SrPbBa2Ti4O12 (space group I4/mmm, #139) by PBE+U -> theoretical band gap 2.25 eV
Ga3Al2Sb5 (space group R3m, #160) by PBE (remark: doubtful: the gap is so narrow that the bands may be crossed or inverted) -> theoretical band gap 0.09 eV [experiment: Al0.4Ga0.6Sb (alloy, F-43m): band gap = 1.16 eV (300 K, cast ingot, p-type 8.6e17 to 2.8e18 cm-3, optical)]
(001) cristobalite-type GeO2 surface (space group P41212, #92), 10.8 Å thick layer by HSE06@PBE -> theoretical band gap 4.06 eV [experiment: bulk GeO2 (rutile, P42/mnm): band gap = 4.68 eV]
(001) SrCrO4 surface (space group P21/c, #14), 10.3 Å thick layer by PBE (remark: doubtful) -> theoretical band gap 2.37 eV [experiment: SrCrO4 (P21/c): optical gap = 2.45 eV (taken as an indirect gap, at an unstated temperature, by optical absorption, on a single crystal)]
BiSb3O2S4, 2D sheet by HSE06+D3(BJ) -> theoretical band gap 2.60 eV
AuCu2AsSe2S2 (space group Cmm2, #35) by PBE+D4 -> theoretical band gap 0.00 eV
KScO2 (space group R-3m, #166) by LDA -> theoretical band gap 3.53 eV
SrMg2CO, film with its surfaces parallel to the (11-20) planes, thickness ≈ 8 Å, indices referred to the ordered cell, Ba substituted for the outermost Sr by HSE06 (remark: doubtful: the step to a band edge, which was taken from another method's bands, may not hold here) -> theoretical band gap 0.20 eV
AlIn3N4 (space group P63mc) by HSE06 -> theoretical band gap 1.66 eV
ZrVP (space group Pnma), (100) surface, 13.1 Å film by r²SCAN -> theoretical band gap 0.00 eV
CrBr3, 2D sheet by HSEsol -> theoretical band gap 3.22 eV
K3Sb (space group P63/mmc), (0001) surface, 21.4 Å film by PBEsol -> theoretical band gap 0.47 eV [experiment: bulk K3Sb (α, P63/mmc): band gap = 1.1 eV]